Ti3NbAl2 (P4/mmm)
functional: DFT-LDA
E_form: -0.28 eV per atom

Mg2ZnO3 (I4/mmm, tetragonal), biaxially strained by +1% in the (100) plane
functional: DFT (PBEsol)
strain energy per atom: 1.934 meV/atom
mean in-plane normal stress in the tension-positive convention: 3.510 GPa

IrNi3Pt6Al2 (P3m1, trigonal)
functional: r2SCAN+rVV10
mean atomic volume: 13.9 Å^3/atom

In2SnC (P63/mmc)
functional: DFT (PBEsol)
bulk modulus B: 76 GPa

Pb4Sb6S13 (P1), at 1 GPa
functional: r2SCAN+rVV10
lattice constant a: 3.978 angstrom
b-axis length: 16.32 angstrom
unit cell dimension c: 17.30 angstrom
density: 5.907 g/cm^3
mean NN distance: 2.560 angstrom
shortest Sb–neighbor distance in the first coordination shell: 2.422 angstrom
measured: Pb4Sb6S13 (robinsonite, triclinic, P-1) at ambient pressure: density 5.74 g/cm³ (X-ray density)

Sn2ZrPbO6 (P4mm)
functional: HSE06 hybrid DFT
electron effective mass: 0.34 m_e

ZrRe3S5Te3 (P3m1, trigonal)
functional: rev-vdW-DF2
E_form: -0.38 eV per atom

B2PAs (R3m, rhombohedral), biaxially strained by -1.2% in the (10-10) plane
functional: GLLB-SC
reciprocal of the direction-averaged inverse hole effective mass: 0.263 m_e

Al4SnSiTe2 (I-4, tetragonal), biaxially strained by -1% in the (001) plane
functional: SOGGA11-X
calculated Eg: 3.04 eV

Hf2RuPdP2 (P-4m2, tetragonal)
functional: DFT (PBEsol)
θD from the mean sound velocity: 297.7 K

Sb2CrO2S3 (I4/mmm, tetragonal), spin-polarized, FM
functional: rev-vdW-DF2
average DOS within approximately ±0.4 eV of the Fermi level: 0.469 states/eV per atom
spin polarization near the Fermi level: 30.48 %
maximum site-projected spin moment: 2.792 μB

AuCu (Pm-3m, cubic), biaxially strained by +2.4% in the (001) plane
functional: AM05
mean atomic volume: 14.4 Å^3/atom
measured: unstrained AuCu (P4/mmm): volume 14.39 Å³/atom (diffraction)